Computed values

When La$_{2}$CoIn$_{5}$Ga$_{5}$ (I$\bar{4}$m2) is calculated with PET-OMat-S (machine-learned potential), the E$_{form}$ is -0.3 eV/atom.
When ScNiBi (F$\bar{4}$3m) (cell parameters taken from ScNiSb) is calculated with GGA-PBEsol, the bulk modulus K is 134 GPa.
When Hg$_{2}$STe (P4/mmm) is calculated with GGA-PBE, the D(E) averaged from about 0.2 eV below to about 0.2 eV above E$_{F}$ is 0.512 states/eV per atom and the Fermi-surface average of v$_{F}$ is 6.214 10⁵ m/s.
We ran PET-OMAD-S (machine-learned potential) on Ti3MoN2 (Imm2) and found that its bulk modulus K is 195 GPa.
We ran PET-OMat-S (machine-learned potential) on Ca$_{3}$Al$_{2}$N$_{4}$ (C2/c) (-2% [001] uniaxial strain) and found that its volume per atom is 13 Å^3/atom. Measurements on unstrained Ca3Al2N4 (C2/c) find a volume of 13.42 Å³/atom (293 K, diffraction).
When Li$_{2}$BiNbO$_{6}$ (R$\bar{3}$) (-0.5% isotropic strain within the (0001) plane) is calculated with GGA-PBE, the orientationally averaged effective hole mass (harmonic average) is 2.198 m0, the strain-induced change in total energy is 0.466 meV/atom and the ⟨σ$_{∥}$⟩ (tension positive) is -1.001 GPa.
We ran GGA-PBE on SrLaFe$_{2}$O$_{6}$ (P4/mmm) (antiferromagnetic order between adjacent (001) planes) and found that its D(E) averaged from about 0.2 eV below to about 0.2 eV above E$_{F}$ is 0.360 states/eV per atom and its largest local magnetic moment (spin contribution) is 3.135 μ_B.
We ran PET-OMat-S (machine-learned potential) on Sb8Se3Te (P3m1) (-3.6% biaxial strain in the (0001) plane, other dimensions held) and found that its strain-induced change in total energy is 26.66 meV/atom and its ⟨σ$_{∥}$⟩ (tension positive) is -4.287 GPa.
When a 2D sheet of WNbS$_{3}$Se (in-plane uniaxial ε = +1.5%, ⊥ shortest lattice translation) is calculated with GFN1-xTB (tight binding), the D(E) averaged from about 0.2 eV below to about 0.2 eV above E$_{F}$ is 0.766 states/eV per atom, the strain-induced change in total energy is 1.548 meV/atom and the uniaxial stress (tension positive) is 1.040 N/m.
We ran PET-OMat-S (machine-learned potential) on CdZnO$_{2}$ (P3m1) (+2.25% isotropic strain within the (0001) plane) and found that its strain-induced change in total energy is 6.377 meV/atom and its ⟨σ$_{∥}$⟩ (tension positive) is 2.993 GPa.
We ran revTPSS on BaPd$_{2}$Ge$_{2}$ (I4/mmm) (P = 8 GPa) and found that its D(E) averaged from about 0.2 eV below to about 0.2 eV above E$_{F}$ is 0.738 states/eV per atom.
We ran MACE-MPA-0 (machine-learned potential) on Ba2ZrSnSe6 (P4/mmm) and found that its VRH shear modulus G is 12.02 GPa, its polycrystalline Young's modulus (Hill) is 32.81 GPa, its elastic tensor component C$_{11}$ is 82.40 GPa, its elastic tensor component C$_{12}$ is 21.48 GPa, its elastic tensor component C$_{13}$ is 22.29 GPa and its elastic tensor component C$_{33}$ is 68.65 GPa.